DFT results

Compound  Symmetry  Case  measured  Functional  Remark  Work function [eV]
NbMoN2 (11-20) surface  P-6m2, #187  thickness t = 8.8 Å  -  DFT (PBEsol)  -  4.19
TeSe (110) surface  P4/mmm, #123  thickness t = 11.6 Å  -  PBE+D4  -  4.57
HfVS4  P2/m  sheet, 1 layer  -  DFT (PBE)  -  5.95
MnCoAl2  -  (110) film, about 8 Å thick, with Sn for the outermost Al  -  optB86b-vdW  -  4.43
HfTiN2 (010) surface  C2/m, #12  thickness t = 6.1 Å  -  r2SCAN meta-GGA  -  3.30
NbMoAs2  Imm2  (100) surface, 10.0 Å film  -  r2SCAN meta-GGA  -  4.37
naquite (iron monosilicide)  -  (001) surface plane, thickness t = 4.4 Å  -  DFT (PBEsol)  doubtful  4.74
L12 NiAu3 (111) surface  -  thickness t = 9.1 Å  -  DFT (PBE)  -  5.18
In3NPAs (100) surface  Imm2, #44  thickness t = 8.0 Å  -  DFT (PBE)  -  4.69
B2 MnPd  Pm-3m  (110) surface, 17.4 Å film  -  DFT-LDA  not the ground state  4.85
W2MoSi6 (001) surface  C222, #21  thickness t = 6.6 Å  -  r2SCAN meta-GGA  -  4.26
iron phosphorus trisulfide (FePS3)  -  free-standing 2D crystal  -  DFT (PBEsol)  -  4.93
fcc iridium (110) surface  Fm-3m, #225  thickness t = 8.2 Å  work function 5.42 eV (single crystal, (110) face, recommended value from a review of measurements)  DFT (PBEsol)  -  5.10
ScS  -  (110) film, about 11 Å thick, with In for the outermost Sc  -  optB88-vdW  -  3.64
NbTi (100) surface  Cmmm, #65  thickness t = 8.1 Å  -  DFT (PBEsol)  -  3.55
WFeCo2P2  Pmn21  (100) surface, 3.6 Å film  -  DFT (PBEsol)  -  4.87
CuRu3 (111) surface  Pm-3m, #221  thickness t = 8.6 Å  -  r2SCAN meta-GGA  doubtful  5.10
PtSeTe (11-20) surface  P3m1, #156  thickness t = 7.9 Å  -  DFT (PBE)  -  4.93
VNbS4 (010) surface  Cmmm, #65  thickness t = 16.6 Å  -  vdW-DF-cx  -  5.35
TiWN (11-20) surface  P3m1, #156  thickness t = 4.5 Å  -  DFT-LDA  -  3.17
TaW  -  (010) slab, ~9 Å slab cut parallel to {110} of the cubic parent structure, with Nb occupying the outermost Ta sites  -  PW91  -  4.66
L11 NiCu  R-3m  (10-10) surface, 5.0 Å film  -  DFT (PBEsol)  -  4.85
HgSiCSe  R3m  sheet, 2 layers  -  PBE+D3(BJ)  -  3.98
IrPtSi2 (010) surface  P21/m, #11  thickness t = 3.5 Å  -  PW91  -  4.77